First-principles data

Formula & Space group & System & Method & Remark & Calculated band gap [eV] & observed \\
\hline
cubic O$_3$SnTi & - & - & r2SCAN0 & - & 3.0 & O3SnTi (R-3): band gap 1.82 eV (powder, diffuse reflectance) \\
trigonal K$_4$O$_6$SbTa & #143 & - & DFT (r2SCAN) & - & 3.5 & - \\
Li3As & P63/mmc & - & DFT (PBEsol) & - & 0.5 & - \\
monoclinic ordered Si$_{0.5}$Ge$_{0.5}$ & #8 & P = 3 GPa & HSEsol & - & 0.4 & Si0.5Ge0.5 (alloy, amorphous): optical gap 1.43 eV (film, hydrogenated a-Si,Ge:H, about 50 at.% Ge, magnetron sputtered, Tauc plot) \\
trigonal PtSe$_4$Ti & #164 & (0001) in-plane biaxial strain of +2% & GFN1-xTB (tight binding) & doubtful: it relaxed to a cell whose proportions differ from the given one's by over 8% & 0.0 & - \\
alpha-cristobalite SiO2 & P41212 & +3% biaxial strain in the (110) plane, other dimensions held & hybrid DFT (HSE06) & - & 7.5 & unstrained SiO2 (phase not stated): band gap 9.0 eV (300 K) \\
CdHgZnSe3 & P3m1 & on the lattice of CdHgZnS3 & hybrid DFT (HSE06) & - & 1.2 & - \\
4H-silicon carbide & - & (10-10) in-plane biaxial strain of -1.5% & GW (G0W0 from PBEsol) & - & 3.0 & unstrained SiC (4H, P63mc): band gap 3.25 eV (298 K) \\
rhombohedral ordered Mg$_{0.5}$Zn$_{0.5}$O & #166 & - & HSE06@PBE & - & 4.5 & Mg0.5Zn0.5O (alloy): band gap 4.5 eV (film, metastable solid solution) \\
hexagonal ordered W$_{0.5}$Mo$_{0.5}$N & #187 & (0001) in-plane biaxial strain of +1% & BLYP & - & 0.0 & - \\
monoclinic HfS$_4$W & #12 & in the unit cell of HfZrS$_4$ & optB88-vdW & - & 0.0 & - \\
orthorhombic PbTiO$_3$ (PTO) & #38 & in the unit cell of BaTiO$_3$ & GW (G0W0 from PBE) & - & 3.6 & - \\
CSi5 & I-4m2 & +0.75% shear strain between [100] and [001] & DFT (PBE) & - & 0.0 & - \\
tetragonal BaHfSb$_2$ & #139 & - & DFT-LDA & - & 0.0 & - \\
orthorhombic O$_5$TiW & #26 & - & DFT (PBEsol) & - & 0.8 & - \\
Y2ScInN4 & I-4m2 & +1.5% biaxial strain in the (001) plane & hybrid DFT (HSE06) & - & 1.8 & - \\